{"formula": "C24H12Cl4N4O2S8", "sg": "P-1, no. 2", "case": "at 0.5 gigapascals", "xc": "mBEEF", "density of states within about 0.4 eV of the Fermi level [states/eV per atom]": 0.079}
{"formula": "BiFeO3", "sg": "R3m, no. 160", "xc": "MS-B86bl", "remark": "doubtful: it includes the strain energy of another functional's geometry", "formation energy [eV per atom]": -1.03}
{"formula": "AlMo5", "sg": "Cmmm, no. 65", "xc": "PBEsol", "volume [Å³ per atom]": 15.2}
{"formula": "CdN6", "sg": "P2_1/c, no. 14", "case": "in the unit cell of ZnN6", "xc": "rev-vdW-DF2", "electron effective mass [electron masses]": 2.15}
{"formula": "K3RbCdP2", "sg": "R3m, no. 160", "xc": "TASK", "calculated smallest direct gap [eV]": 2.659}
{"formula": "Cs2RbLaF6", "sg": "Fm-3m, no. 225", "xc": "SOGGA", "remark": "doubtful", "hole mass (harmonic mean over directions) [m_e]": 1.728}
{"formula": "Fe8Al", "sg": "I4/mmm, no. 139", "xc": "PBEsol", "remark": "doubtful", "spin polarisation near the Fermi level [%]": 19.35}
{"formula": "BaMgZn2", "sg": "R3m, no. 160", "xc": "r2SCAN", "formation energy [eV per atom]": -0.15}
{"formula": "Ti3Ru5Al2", "sg": "P4/mmm, no. 123", "xc": "PBEsol", "remark": "doubtful", "density of states within about 0.2 eV of the Fermi level [states/eV per atom]": 0.469}
{"formula": "LaMnC2", "sg": "P4_1, no. 76", "xc": "optPBE-vdW", "remark": "doubtful: it includes the strain energy of another functional's geometry", "formation energy [eV per atom]": -0.30}
{"formula": "ZrCo2Si3", "sg": "I4/mmm, no. 139", "xc": "SevenNet-l3i5 (machine-learned potential)", "bulk modulus [GPa]": 166}
{"formula": "fcc Ar", "sg": "Fm-3m", "xc": "HSE06+D3", "density [g/cm³]": 1.531, "experimental value": "density = 1.8 g/cm³ (solid, solid, below 84 K)"}
{"formula": "Nb3TaMo4", "sg": "P4/mmm", "xc": "LDA", "density of states within about 0.2 eV of the Fermi level [states/eV per atom]": 0.644}
{"formula": "SeO2", "sg": "Pmc2_1, no. 26", "case": "(010)-plane biaxial strain: +1%", "xc": "CHGNet 0.3.0+D3(BJ) (machine-learned potential)", "remark": "doubtful: it relaxed to a cell whose proportions differ from the given one's by over 8%", "volume [Å³ per atom]": 13.9, "experimental value": "unstrained SeO2 (P42/mbc): volume = 14.75 Å³/atom (286 K, diffraction)"}
{"formula": "CuAs2O6", "sg": "P-1, no. 2", "case": "-0.8% [010] uniaxial strain", "xc": "HSE06+D3", "calculated band gap [eV]": 3.93}
{"formula": "Cs4Se2TeS3", "sg": "Cc, no. 9", "case": "P1 ordering, 62% unlike pairs", "xc": "r2SCAN", "remark": "doubtful: a label or description may not fit the structure that was computed", "formation energy [eV per atom]": -0.97}
{"formula": "CuSc4MnSe8", "sg": "R3m, no. 160", "xc": "r2SCAN", "density [g/cm³]": 4.625, "mean distance to the nearest neighbour [Å]": 2.544, "lattice constant a [Å]": 7.799, "lattice constant c [Å]": 19.02, "mean distance from the Sc site to its first shell of neighbours [Å]": 2.677}
{"formula": "Pb2MgSn2Se5", "sg": "R-3m, no. 166", "xc": "r2SCAN", "density [g/cm³]": 6.609, "mean distance to the nearest neighbour [Å]": 2.965, "lattice constant a [Å]": 4.227, "lattice constant c [Å]": 52.17, "mean distance from the Se site to its 6 nearest neighbours [Å]": 2.999}
{"formula": "CoSnF6", "sg": "I4/m, no. 87", "case": "(101)-layered antiferromagnetic order", "xc": "HSE06", "largest spin moment on one atom [μB]": 2.735}
{"formula": "TaPt4Ni4", "sg": "I4/mmm, no. 139", "xc": "r2SCAN", "remark": "doubtful: it includes the strain energy of another functional's geometry", "formation energy [eV per atom]": -0.28}
{"formula": "AuBiO2", "sg": "P2_1/m, no. 11", "xc": "DD-r2SCANH", "calculated smallest direct gap [eV]": 2.649}
{"formula": "Ti2WAl2", "sg": "P4/mbm, no. 127", "xc": "HSE12s", "density of states within about 0.2 eV of the Fermi level [states/eV per atom]": 0.473}
{"formula": "TlSbSeTe", "sg": "R3m, no. 160", "xc": "HSE06", "density [g/cm³]": 7.029, "mean distance to the nearest neighbour [Å]": 3.017, "lattice constant a [Å]": 4.299, "lattice constant c [Å]": 23.59, "mean distance from the Tl site to its 6 nearest neighbours [Å]": 3.378}
{"formula": "Ti2ZrRuN4", "sg": "P-6m2, no. 187", "xc": "PBEsol", "formation energy [eV per atom]": -0.99}